[HSE06@PBE] SiO2(010) surface (Cc), 8.8-Å-thick slab: calculated band gap E_g = 3.54 eV [experiment: bulk SiO2 (amorphous, fused silica): band gap 9.0 eV (298 K)]
[r2SCAN] K2PdCl4 (P4/mmm): calculated band gap E_g = 1.81 eV [experiment: optical gap 1.83 eV (single crystal, 8 K, optical absorption)]
[PBE+D3(BJ)] BiSbSe2Te (R3m), sheet, 2 layers: calculated band gap E_g = 0.57 eV [experiment: bulk BiSbSe2Te (alloy, R-3m): band gap 0.26 eV (5 K, onset of infrared transmittance)]
[PBE0@PBE] O3I (P-1), sheet, 1 layer: calculated band gap E_g = 4.14 eV
[HSE03] ScAl3N4 (Pm-3m): calculated band gap E_g = 3.20 eV
[rev-vdW-DF2] MoPt2-type VPt2(001) surface (Immm), 8.4-Å-thick slab: calculated band gap E_g = 0.00 eV
[PBE] InGaAl2Se6 (R3): calculated band gap E_g = 0.00 eV
[HSE06@PBE] SnGeO4(001) surface (I4_1/a), 8.2-Å-thick slab: calculated band gap E_g = 2.60 eV
[GW (G0W0 from PBE)] YScIn2N4 (P2/m): calculated band gap E_g = 2.82 eV
[HSE06@PBE] InGaN2 (P3m1): calculated band gap E_g = 1.37 eV [experiment: In0.5Ga0.5N (alloy, wurtzite, P63mc): band gap 1.75 eV (film, 295 K, optical absorption)]
[HSE06] 6R-PbI2 (R-3m), sheet, 2 layers: calculated band gap E_g = 3.18 eV [experiment: PbI2 (P63mc): optical gap 2.58 eV (nanostructure, 3 layers, 3 nm, 4 K, exciton photoluminescence peak wavelength)]
[PBEsol] Ge2Si3 (C2/m), (001) surface, 16.0 Å film, hydrogen-capped: calculated band gap E_g = 0.73 eV
[PBEsol] Ga2AlPAs2 (Pm): calculated band gap E_g = 1.01 eV
[PBE0@PBE] W3MoS8 (Cm), sheet, 2 layers: calculated band gap E_g = 2.51 eV [experiment: Mo0.25W0.75S2 (alloy, P63/mmc): band gap 2.27 eV (1 layer, 300 K, scanning tunnelling spectroscopy)]
[PBE] Hf3ZrCN3 (R3m): calculated band gap E_g = 0.00 eV
[PBE0@PBE] SnGe2Si3P6, free-standing 2D crystal: calculated band gap E_g = 2.99 eV